According to DFT-r2SCAN, Mg2Au2Sb (space group P4/mbm) has a colour CIELAB (L*) of 90, a colour CIELAB (a*) of 0.00, a colour CIELAB (b*) of 0.00 and a colour CIELAB (C*) of 0.00. At the DFT-HSE06 level, Li2SrPaF8 (space group I-4, #82) shows a sizes of the largest moments within atomic spheres (Pa) of 0.82 μB. According to r2SCAN+rVV10, C18H12O14Y2 (space group P-1, #2) has a bulk over shear modulus of 2.55, a longitudinal sound speed of 4.91 km/s, a transverse sound speed of 2.49 km/s, a mean sound speed of 2.79 km/s, a Debye temperature of 378 K and a minimum lattice thermal conductivity of 1.1 W/(m K). At the r2SCAN+U level, MgMn2O4 (magnesium manganite) (space group Cm, #8) shows a volume of 10.7 Å³ per atom. Experiment gives MgMn2O4 (I41/amd) a volume of 10.88 Å³/atom (diffraction).